r2SCAN predicts that monoclinic ordered Cs₀.₅Rb₀.₅Na₂As₀.₅P₀.₅ [C2] has a CBM effective mass of 0.15 m_e. PBEsol gives iron-site chromium (site 1 of 3) in tetragonal Fe₆Pt₃PdNi₂ [P4/mmm] (with 8.33% chromium) (remark: doubtful) a density of states within about 0.4 eV of the Fermi energy of 0.845 states/eV per atom, a spin polarization ratio near the Fermi energy of -46.56 %, a net spin magnetization integrated over the cell of 32.57 μB and a highest spin magnetic moment among all atomic sites of 2.908 μB. r2SCAN gives a neutral carbon-on-silicon antisite defect in Ti₂CSi MAX phase (periodic cell with 32 atoms) a density of states within about 0.4 eV of the Fermi energy of 0.393 states/eV per atom. HSE06 gives the orthorhombic HfO₂ (110) surface [Pca2₁] (3.6 Å thick film) a theoretical E_g of 5.6 eV. When bulk HfO2 (P21/c) is measured, the band gap is 5.9 eV. MACE-MPA-0 (machine-learned potential) predicts that a neutral calcium-on-palladium antisite defect in tetragonal CaPd₂O₄ [I4₁/a] (28-atom supercell, referenced to the pure elements) has an energy of formation of -3.5 eV. PBEsol+DMFT gives cubic MnRuRhGe [F-43m] a largest long-lived d-shell local moment in the paramagnetic state of 3.662 μB and a maximum equal-time d-shell moment of 3.809 μB. r2SCAN gives AlB2-type ZrB₂ [P6/mmm] a density of states within about 0.4 eV of the Fermi energy of 0.089 states/eV per atom. LDA predicts that potassium-site calcium in rhombohedral KBa₂O₆I [R-3] (substituted fraction x = 1/4) has a theoretical largest gap near E_F of 2.237 eV and a theoretical HOMO-LUMO energy gap ΔE_HL of 0.000 eV. LDA predicts that the trigonal TlCrVI₆ (11-20) surface [P312] (7.1 Å thick film) (remark: doubtful: it includes the strain energy of another functional's geometry) has a γ_surf of 0.3 J/m^2. r2SCAN gives a neutral hafnium vacancy in cubic HfCoNi₄ [F-43m] (periodic cell with 24 atoms) a density of states within about 0.4 eV of the Fermi energy of 0.907 states/eV per atom, a spin polarization ratio near the Fermi energy of -52.92 %, a net spin magnetization integrated over the cell of 13.99 μB and a highest spin magnetic moment among all atomic sites of 2.099 μB. OFR2 gives Sc6Sn2O [P-3m1] a theoretical E_g of 0.0 eV. HSE06 gives purpurite (MnPO₄) (remark: not the ground state) a theoretical HOMO-LUMO energy gap ΔE_HL of 1.993 eV and a highest spin magnetic moment among all atomic sites of 3.770 μB. r2SCAN+rVV10 gives the orthorhombic IrPTe (100) surface [Pmn2₁] (9.6 Å thick film) (remark: doubtful: it includes the strain energy of another functional's geometry) a γ_surf of 1.6 J/m^2. r2SCAN gives a neutral titanium-on-palladium antisite defect in tetragonal Ti₂PdAl₈ [P4/mmm] (44-atom supercell, referenced to the pure elements) (remark: doubtful) an energy of formation of 2.9 eV. AM05 gives a neutral silicon vacancy (site 1 of 3) in trigonal ordered Ge₀.₇₅Si₀.₂₅ [P3] (72-site supercell, μ_Ge at the Ge-rich limit) (remark: doubtful: it includes the strain energy of another functional's geometry) an energy of formation of 2.3 eV. vdW-DF-cx predicts that Cu2MnSiSe4 [I-42m] has a highest spin magnetic moment among all atomic sites of 4.521 μB. optB88-vdW predicts that niobium-site lanthanum in A15 Nb₃Au (with 8.33% lanthanum) has a density of states within about 0.4 eV of the Fermi energy of 1.041 states/eV per atom. MACE-MPA-0 (machine-learned potential) predicts that the (100) surface of SrMgSn [Pnma] (16.2 Å film) has a γ_surf of 0.8 J/m^2. PBEsol gives the rhombohedral Ag₂ZrCl₆ (11-20) surface [R-3] (9.9 Å thick film) an ionization energy of 6.9 eV. SOGGA11 predicts that a neutral nickel-on-titanium antisite defect (site 2 of 2) in orthorhombic Ti₃Rh₂NiGaAl₂ [Amm2] (27-atom supercell, referenced to the pure elements) (remark: doubtful: it includes the strain energy of another functional's geometry) has an energy of formation of 1.2 eV. HISS predicts that monoclinic PdSnSe₄ [C2/m] has a theoretical E_g of 0.6 eV. PBEsol gives the (110) surface of Sr2Ir [Fm-3m] (10.1 Å film) an E_vac − E_F of 2.9 eV. r2SCAN predicts that Ge4SeTe3 [Pm] (remark: doubtful) has a photon energy at which the absorption coefficient reaches 10 μm⁻¹ of 0.596 eV. r2SCAN gives the trigonal CaAg₂S₂ (11-20) surface [P-3m1] (4.1 Å thick film) an ionization energy of 4.9 eV.